Calculated properties

Calculations on a nanosheet of PtSSe (Cm) (1 ML) with optB88-vdW (remark: doubtful) yield an ionization energy of 6.51 eV.

With PBEsol+DMFT, we obtain for antiperovskite Fe3NiN a long-time d-shell moment in the paramagnet (maximum over sites) of 1.728 Bohr magnetons, a max. instantaneous d moment of 2.346 Bohr magnetons and an effective mass enhancement of 3.935.

With BEEF-vdW, we obtain for a Re_Co center in hcp Co (P63/mmc) (1 of 36 replaced) (remark: doubtful) an average DOS within approximately ±0.4 eV of the Fermi level of 0.978 states/eV per atom, a spin polarization near the Fermi level of -48.80 %, a net magnetic moment of the simulation cell (spin only) of 51.77 Bohr magnetons and a largest local spin magnetic moment μ_spin of 1.633 Bohr magnetons.

With DFT-HSE06, we obtain for a Ga_Ge center in Cu2GeTe3 (Cc) (1 of 6 replaced) an average DOS within approximately ±0.4 eV of the Fermi level of 0.193 states/eV per atom.

Calculations on a Ni_Sn center in IrSn (P-3m1) (1 of 18 replaced) with DFT-r2SCAN yield a unit cell dimension a of 3.962 Å, a lattice parameter c of 5.636 Å, a mean dopant-site bond length (CN = 6) of 2.558 Å and a per-atom volume change ΔV/V0 of -1.330 %.

With DFT-r2SCAN, we obtain for a neutral Yb vacancy in YbAl2Ge2 (P-3m1) (30-atom cell) (remark: doubtful) an average DOS within approximately ±0.4 eV of the Fermi level of 2.321 states/eV per atom.

Calculations on Ti2NbSn (P4/mmm) with DFT-HSE06 yield an average DOS within approximately ±0.4 eV of the Fermi level of 0.671 states/eV per atom.

With DFT-HSE06, we obtain for a Pd_Se center (site 1 of 2) in gamma-InSe (7.14% Pd doping) a calculated largest Eg near the Fermi energy of 1.452 eV and a calculated electronic gap between occupied and empty levels of 1.452 eV. Experimentally, undoped InSe (layered bulk crystal, polytype not specified, R3m) has a band gap of 1.35 eV (optical transmission).

Calculations on a V_Zr (q = 0) center (8-fold site) in Zr5In3 (P63/mcm) (32-atom supercell, Zr-rich conditions) with r²SCAN+SOC yield an energy of formation of 2.47 eV.

Calculations on a (010)-oriented surface of BaPbHgO2Br2 (Cm) (8.2-Å-thick slab) with DFT-HSE06 yield an E_vac − E_CBM of 1.99 eV.

With DFT-HSE06, we obtain for the (010) surface of Ge2STe (P21/m) (8.0 Å film) a calculated smallest valence-to-conduction band gap at the same k-point of 1.037 eV.

With MACE-MPA-0 (machine-learned potential), we obtain for K4In3GaS8 (P1) a ΔHf of -0.95 eV per atom.

With DFT-HSE06, we obtain for a (100)-oriented surface of Ag2SiS3 (Cmc21) (11.4-Å-thick slab) an E_vac − E_CBM of 3.53 eV.

With DFT-PBEsol, we obtain for a (110)-oriented surface of Ni3CuAl2 (P4/mmm) (6.1-Å-thick slab) an average DOS within approximately ±0.2 eV of the Fermi level of 0.452 states/eV per atom.

Calculations on the (110) surface of Sc2ZrPd3 (P4/mmm) (9.1 Å film) with PET-OMAD-S (machine-learned potential) yield a surface energy σ of 1.23 J/m².

With MACE-MPA-0 (machine-learned potential), we obtain for a Rh_Sn center in SnS2 (I41/amd) (1 of 8 replaced) a substitutional energy of 0.03 eV.

Calculations on a Mg_Hf center in c-Hf3N4 (1 of 24 replaced) with DFT-r2SCAN (remark: doubtful) yield a substitutional energy of 4.57 eV.

Calculations on a Hg_Se (q = 0) center in CdHg3SeTe3 (Amm2) (32-atom host supercell) with DFT-HSE06 yield a calculated largest Eg near the Fermi energy of 0.535 eV and a calculated electronic gap between occupied and empty levels of 0.535 eV.

With DFT-r2SCAN, we obtain for a (001)-oriented surface of GeSiO4 (P-421m) (11.2-Å-thick slab) an ionization energy of 6.69 eV.

With DFT-r2SCAN, we obtain for a V_Pt (q = 0) center (site 3 of 3) in Pt5Ag3 (Cm) (32-atom supercell, Pt-rich conditions) an energy of formation of 1.41 eV.

Calculations on FrK2Au3Bi2 (R-3m) with DFT-r2SCAN yield a calculated bandgap of 1.09 eV.

With DFT-r2SCAN, we obtain for a (11-20)-oriented surface of SrIrCoO6 (P312) (5.1-Å-thick slab) (remark: doubtful) a surface energy σ of 0.86 J/m².

With rev-vdW-DF2, we obtain for LaPd4Sn2 (P42/mnm) (remark: doubtful: it includes the strain energy of another functional's geometry) a ΔHf of -0.56 eV per atom.

Calculations on a (010)-oriented surface of MgAl2GeO6 (C2/c) (10.2-Å-thick slab) with HISS yield a calculated bandgap of 4.72 eV.